With r2SCAN+D3(BJ), we obtain for Rb₂LiMoF₆ (Fm3̄m) (on the lattice of K2LiMoF6) a largest atomic spin magnetic moment of 1.942 μ_B.
Calculations on AgFeO2 (I-42d) with DFT-LDA yield a largest atomic spin magnetic moment of 3.524 μ_B.
Calculations on AgCuF₆ (P312) (+3.6% shear strain between [11-20] and [1-100]) with SCAN+rVV10 yield a largest atomic spin magnetic moment of 1.067 μ_B.
With TASK, we obtain for CaVZnF6 (P312) (on the lattice of SrVZnF6) a largest atomic spin magnetic moment of 2.804 μ_B.
Calculations on CaReF6 (R-3) with GGA-PBEsol yield a largest atomic spin magnetic moment of 1.702 μ_B.
With GGA-PBEsol, we obtain for TiCu2 (Fd-3m) (remark: doubtful: two programs disagree under PBEsol) a largest atomic spin magnetic moment of 1.189 μ_B.
With HSE, we obtain for PbSc₂RuO₆ (R3) a largest atomic spin magnetic moment of 1.332 μ_B.
Calculations on TiVSn₂O₈ (Immm) with HSE03 yield a largest atomic spin magnetic moment of 1.000 μ_B.
Calculations on TiNiIrSn (I-4m2) (on the lattice of TiIrRhSn) with AM05 yield a largest atomic spin magnetic moment of 0.401 μ_B.
Calculations on CsErTe₂ (R3̄m) with PBEsol+SOC (remark: not the ground state) yield a largest atomic spin magnetic moment of 2.456 μ_B.
With DFT-LDA, we obtain for Cs₂MoF₅ (P4/mmm) (+1.5% biaxial strain in the (001) plane, other dimensions held) (remark: not the ground state) a largest atomic spin magnetic moment of 2.523 μ_B.
With RS-DDH, we obtain for Li₂MnSnSe₄ (I4̄) (-1.5% biaxial strain in the (001) plane) a largest atomic spin magnetic moment of 4.507 μ_B.
With DFT-LDA, we obtain for CrSnO₂ (P6₃/mmc) (+1.5% biaxial strain in the (11-20) plane, other dimensions held) a largest atomic spin magnetic moment of 3.053 μ_B.
With rev-vdW-DF2+U, we obtain for Ni₂SnPbO₆ (R3) a largest atomic spin magnetic moment of 1.758 μ_B.
Calculations on La₂TiInO₆ (R3̄) with HSE yield a largest atomic spin magnetic moment of 0.729 μ_B.
Calculations on CuSiSO₂ (Pmc2₁) (at 4 GPa) with HISS yield a largest atomic spin magnetic moment of 0.566 μ_B.
Calculations on Cu₂SiO₄ (I4̄2d) with HSE03 yield a largest atomic spin magnetic moment of 0.805 μ_B.
With MS2, we obtain for MgCdMn₄Te₆ (P3m1) (on the lattice of MgCdZn4Te6) a largest atomic spin magnetic moment of 4.405 μ_B.
With mBJ, we obtain for rhombohedral BiFeO₃ (R3c) (-1.5% uniaxial strain along [0001]) a largest atomic spin magnetic moment of 4.000 μ_B. Measurements on BiFeO3 (R3c) find an ordered moment of 3.9 μB (for Fe, give or take 0.2, including the spin that spreads onto neighbouring oxygen, at 5 K, by inelastic neutron scattering, on a single crystal).
Calculations on BaMnWO₆ (P312) (+2% uniaxial strain along [11-20], other dimensions held) with GGA-PBEsol yield a largest atomic spin magnetic moment of 2.539 μ_B, a strain-induced change in total energy of 3.640 meV per atom and a tension-positive uniaxial stress of 4.068 GPa.
Calculations on Rb₄RuO₄ (C2/m) (+1.12% shear strain between [100] and [010]) with vdW-DF-cx yield a largest atomic spin magnetic moment of 1.234 μ_B.
Calculations on MgFe₂O₃ (C2/m) (at 4.5 GPa) with r2SCAN+SOC (remark: not the ground state) yield a largest atomic spin magnetic moment of 3.549 μ_B and a maximum absolute m_orb over all atomic sites of 0.062 μ_B.
With HSE, we obtain for HfIrCo₄ (F4̄3m) a largest atomic spin magnetic moment of 2.121 μ_B.
Calculations on CdMn2SnO6 (R3) with PBEsol+U yield a largest atomic spin magnetic moment of 4.560 μ_B.
With r²SCAN, we obtain for Ba₂IrZnO₆ (Fm3̄m) (at 6 GPa) (remark: not the ground state) a largest atomic spin magnetic moment of 1.299 μ_B.
With MGGAC, we obtain for VSe₂ (R3m) (at 3 GPa) a largest atomic spin magnetic moment of 1.131 μ_B.
Calculations on InFeB₂O₆ (R3̄) with TASK (remark: not the ground state) yield a largest atomic spin magnetic moment of 4.319 μ_B.
With HSE06+D3(BJ), we obtain for VWSe₃Te (P3m1) (on the lattice of NbWSe3Te) a largest atomic spin magnetic moment of 1.191 μ_B.
With OFR2, we obtain for double perovskite Ba₂GdSbO₆ a largest atomic spin magnetic moment of 6.627 μ_B.
Calculations on orthorhombic CuGeO₃ (-0.5% biaxial strain in the (001) plane) with r2SCAN+D3(BJ) (remark: not the ground state) yield a largest atomic spin magnetic moment of 0.712 μ_B, a strain-induced change in total energy of 0.347 meV per atom and a mean in-plane stress (negative in compression) of -0.951 GPa.
Calculations on Fe3N (P6322) with HSE12s yield a largest atomic spin magnetic moment of 3.274 μ_B. In the lab, it shows an ordered moment of 2 μB (powder, for Fe, SQUID magnetometry).
Calculations on γ-Ni₂SiO₄ (+0.8% biaxial strain in the (110) plane) with r2SCAN+rVV10 yield a largest atomic spin magnetic moment of 1.683 μ_B, a strain-induced change in total energy of 1.447 meV per atom and a mean in-plane stress (negative in compression) of 3.123 GPa. When Ni2SiO4 (Pnma) is measured, the ordered moment is 2.08 μB (for Ni, the larger of two sites' moments, at 2 K, by neutron diffraction, on a powder).